Simulation summary

## ZnIn2TiO6 (R3)
PBEsol results
theoretical E_g (direct): 2.525 eV

## sphalerite-type cadmium telluride, at 4 GPa
DD-r²SCANH results
theoretical E_g (direct): 1.998 eV
experiment: CdTe (F-43m) at ambient pressure: band gap = 1.44 eV (298 K)

## tetragonal MgGa2SiN4 (#121), +1.5% isotropic strain within the (001) plane
GW (G0W0 from r²SCAN) results
theoretical E_g (direct): 4.535 eV

## monoclinic Pb3CdSn2S6 (#12)
HISS+SOC results
theoretical E_g (direct): 0.605 eV

## Ba4Ag2AsP (P2/m)
HSE06 results
theoretical E_g (direct): 1.218 eV

## In3Ga3P4Sb2 (P3m1)
HISS+SOC results
remark: doubtful: the gap is so narrow that the bands may be crossed or inverted
theoretical E_g (direct): 0.027 eV

## chalcopyrite-type CuPN2
M06 results
theoretical E_g (direct): 4.759 eV

## orthorhombic CaO3 (#41), (001) biaxial strain, ε_∥ = +1.5%, ε_⊥ = 0
PBE0 results
theoretical E_g (direct): 5.349 eV

## monoclinic ordered In0.5Ga0.5SeI (#8), -0.75% isotropic strain within the (010) plane
HSE06+D3(BJ) results
theoretical E_g (direct): 1.974 eV
total energy per atom referenced to zero strain: 0.449 meV/atom
⟨σ_∥⟩ (tension positive): -0.317 GPa

## rhombohedral Li3TaSSe3 (#160)
HSE06 results
theoretical E_g (direct): 3.957 eV

## rhombohedral CaIn2P2 (#166), in the unit cell of SrIn2P2
HSE06 results
theoretical E_g (direct): 0.830 eV

## rhombohedral ordered In0.2Al0.8N (#166), (0001) biaxial strain, ε_∥ = +1.6%, ε_⊥ = 0
LAK results
theoretical E_g (direct): 3.885 eV
experiment: In0.2Al0.8N (alloy, P63mc): band gap = 4.24 eV (film, along c, 300 K, spectroscopic ellipsometry)

## monoclinic ordered Cu2ZrSe1.5S1.5 (#8)
vdW-DF-cx results
theoretical E_g (direct): 0.504 eV

## monoclinic ordered Cs0.5Rb0.5AgBr0.5Cl1.5 (#8)
PBEsol results
theoretical E_g (direct): 2.260 eV

## wurtzite magnesium selenide (#186), +1.2% isotropic strain within the (11-20) plane
LDA results
theoretical E_g (direct): 2.335 eV
experiment: unstrained MgSe (zinc blende, F-43m): band gap = 4.05 eV (300 K)

## RbKMg2As2 (P4mm)
HSE06 results
theoretical E_g (direct): 1.902 eV

## monoclinic La4S2TeSeH4 (#12), +0.8% isotropic strain within the (001) plane
HSE06 results
theoretical E_g (direct): 2.897 eV

## monoclinic lithium fluorosulfonate (LiSO3F) (#12), +0.75% isotropic strain within the (001) plane
DD-RSH-CAM results
theoretical E_g (direct): 12.05 eV

## tetragonal Cs2POF5 (#107)
evGW0@r²SCAN results
theoretical E_g (direct): 8.373 eV

## rhombohedral ordered In0.75Ga0.25Se (#160)
evGW0@r²SCAN results
theoretical E_g (direct): 1.325 eV

## rhombohedral Ga3B2P5 (#160), in the unit cell of Ga3B2As5
HISS+SOC results
theoretical E_g (direct): 1.669 eV

## orthorhombic BaMg2SeS2 (#71), +1.5% [001] uniaxial strain
HSE06 results
theoretical E_g (direct): 2.766 eV

## tetragonal Cs2MgI4 (#139)
r2SCAN results
theoretical E_g (direct): 3.499 eV

## orthorhombic ordered Sn0.5Si0.5O2 (#31), in the unit cell of SnGeO4
HSE06 results
theoretical E_g (direct): 3.027 eV